First-principles data

HSE06 run on Ga5PAs3Sb [R3m, No. 160] finished: computed smallest direct gap = 0.396 eV
PBEsol+D3(BJ)-ATM run on ordered Zr0.5Ti0.5O2 [I-4m2, No. 119], (001) plane strained biaxially by +1% finished: computed smallest direct gap = 2.513 eV [measured: unstrained Zr0.5Ti0.5O2 (alloy, Pbcn): band gap 3.65 eV (diffuse reflectance at room temperature)]
GW (G0W0@PBE) run on CdHgPBr [Pmm2, No. 25] finished: computed smallest direct gap = 2.019 eV
PBEsol run on BaCaF4 [R-3m] finished: computed smallest direct gap = 6.660 eV
PBE0 run on Cu2ScGaO4 [P-3m1] finished: computed smallest direct gap = 4.098 eV
GW (G0W0@LDA) run on hafnium oxide (HfO2) [P42/nmc, No. 137], +1.5% equibiaxial strain in (001), other strain components zero finished: computed smallest direct gap = 6.405 eV [measured: unstrained HfO2 (monoclinic, P21/c): smallest direct gap 5.61 eV (powder, 300 K, diffuse reflectance)]
LDA (VWN) run on ordered Sc0.75Ga0.25N [R-3m, No. 166], (0001) plane strained biaxially by -2.4% finished: computed smallest direct gap = 1.232 eV
B3LYP run on β-cristobalite silica [I-42d, No. 122] finished: computed smallest direct gap = 7.843 eV [measured: SiO2 (P42/mnm): optical gap 8.75 eV (single crystal, 290 K, optical absorption threshold)]
HSE06@PBE run on CsGaO2 [Fd-3m], at 15 GPa finished: computed smallest direct gap = 5.977 eV
B3LYP run on ordered CuBr0.5I0.5 [R3m, No. 160] finished: computed smallest direct gap = 2.448 eV
r2SCAN run on SnSi5Ge6 [Pm, No. 6], uniaxially strained by +1.6% along [100], zero transverse strain finished: computed smallest direct gap = 0.516 eV
PBE+D3(BJ) run on α-gallium oxide [R-3c, No. 167], under 1.5 GPa pressure finished: computed smallest direct gap = 2.621 eV [measured: Ga2O3 (α (corundum), R-3c) at ambient pressure: smallest direct gap 5.3 eV]
PBE run on Mg6HgTe7 [R3m, No. 160], lattice fixed to that of Cd6HgTe7 finished: computed smallest direct gap = 0.708 eV
LDA run on rhombohedral potassium niobate [R3m, No. 160], under uniaxial strain of -1.6% in the [11-20] direction finished: computed smallest direct gap = 2.911 eV
LDA (VWN) run on WMoSe2Te2 [P-6m2, No. 187], (0001) plane strained biaxially by -0.5% finished: computed smallest direct gap = 0.486 eV
HSE06 run on TiSn3O8 [Immm, No. 71] finished: computed smallest direct gap = 3.389 eV
HSE06@PBE run on In2GaYN4 [Pm, No. 6], uniaxially strained by +2% along [001], zero transverse strain finished: computed smallest direct gap = 1.509 eV
GW (G0W0@PBE) run on wurtzite AlN [P63mc], +1.5% uniaxial strain along [11-20], other dimensions held finished: computed smallest direct gap = 5.596 eV [measured: unstrained AlN (2H, P63mc): band gap 6.2 eV (300 K)]
HSE06@PBE run on calcite-type aluminum orthoborate, (0001) plane strained biaxially by +1.5% finished: computed smallest direct gap = 8.030 eV
HSE06@PBE run on ordered W0.75Mo0.25Se2 [Pmm2, No. 25], under uniaxial strain of +3.6% in the [010] direction finished: computed smallest direct gap = 1.537 eV
LDA run on InGa7Te3Se5 [P3m1] finished: computed smallest direct gap = 0.199 eV
HSE06@PBE run on ordered Mg0.25Cd0.75O [P3m1, No. 156], under uniaxial strain of -0.5% in the [0001] direction finished: computed smallest direct gap = 1.450 eV
GW (G0W0@PBE) run on ordered Al0.25Ga0.75N [P3m1, No. 156] finished: computed smallest direct gap = 3.610 eV [measured: Al0.25Ga0.75N (alloy, P63mc): band gap 3.95 eV (film, 106 nm, 300 K, spectroscopic ellipsometry)]
HSE06@PBE run on h-magnesium oxide [P63/mmc, No. 194], under uniaxial strain of +1.5% in the [0001] direction finished: computed smallest direct gap = 4.791 eV [measured: unstrained MgO (magnesia, Fm-3m): band gap 7.8 eV]
GW (G0W0@PBE) run on HfSSe [P3m1, No. 156], under uniaxial strain of -0.75% in the [1-100] direction finished: computed smallest direct gap = 2.339 eV
HSE06+D3(BJ)-ATM run on luzonite Ga3AlAs4 [P-43m], +2.4% biaxial strain in the (001) plane finished: computed smallest direct gap = 1.263 eV [measured: Ga0.75Al0.25As (alloy, F-43m): band gap 1.81 eV (film, 300 K, direct, reflectivity)]
optB88-vdW run on LiInBr4 [P3m1] (remark: doubtful: the gap is so narrow that the bands may be crossed or inverted) finished: computed smallest direct gap = 0.281 eV
HSE06@PBE run on HfGe2Si3N8 [C2, No. 5], -3% equibiaxial strain in (001), other strain components zero finished: computed smallest direct gap = 3.381 eV
HSE06 run on antifluorite Mg2Sn [Fm-3m] finished: computed smallest direct gap = 2.097 eV [measured: smallest direct gap 1.2 eV]
PBE run on In6PtGe2O9 [Fm-3m], +1% biaxial strain in the (001) plane finished: computed smallest direct gap = 1.522 eV
r2SCAN run on antifluorite magnesium plumbide, under 1.5 GPa pressure finished: computed smallest direct gap = 0.843 eV
GLLB-SC run on Cs2SrV4O12 [P4/mmm, No. 123], under uniaxial strain of -1.5% in the [001] direction finished: computed smallest direct gap = 4.365 eV